| formula | symmetry | case | theory | mean atomic volume [Å3/atom] | observed |
|---|---|---|---|---|---|
| NbP | No. 109 | - | PET-OMat-S (machine-learned potential) | 16 | - |
| ZrSiC2 | No. 156 | at 9 GPa | PET-OMat-S+D3(BJ) (machine-learned potential) | 13 | - |
| Na2Pd3Ni3Ge4 | No. 191 | uniaxial [0001] strain of +0.5% | DFT (PBE) | 17 | - |
| WMo4As4P | Cm | - | PET-MAD-S 1.6 (machine-learned potential) | 16 | - |
| Ta6C2N | No. 149 | - | MACE-MPA-0 (machine-learned potential) | 14 | - |
| GaAlN2 | No. 31 | uniaxial [100] strain of -1.2% | DFT (PBE) | 11 | - |
| Cs3ZnBr5 | I4/mcm | -4.5% biaxial strain in the (001) plane | DFT (r2SCAN) | 38 | - |
| Mg4Zn3O7 | No. 160 | +1% biaxial strain parallel to (0001) | PET-OMat-S+D3(BJ) (machine-learned potential) | 10 | - |
| InGa5Al2N8 | I-4m2 | +0.5% biaxial strain in the (001) plane | DFT (PBEsol) | 12 | - |
| CoCu5Sn6 | No. 148 | -3% biaxial strain parallel to (0001) | DFT (PBE) | 18 | - |
| zinc-blende HfC | - | - | DFT (PBEsol) | 16 | - |
| cubic perovskite SrTiO3 | - | at 6 GPa | PET-OMat-S (machine-learned potential) | 12 | SrTiO3 (Pm-3m) at ambient pressure: volume 11.91 Å³/atom (diffraction) |
| YSc2In2N5 | No. 71 | - | DFT (PBE) | 13 | - |
| MgYAuCd | No. 216 | - | PET-OMat-S (machine-learned potential) | 22 | - |
| TmNiAs | No. 216 | - | PET-OMat-S (machine-learned potential) | 18 | - |
| B2 MgSc | - | uniaxial [110] strain of +2% | PET-MAD-S 1.6 (machine-learned potential) | 24 | - |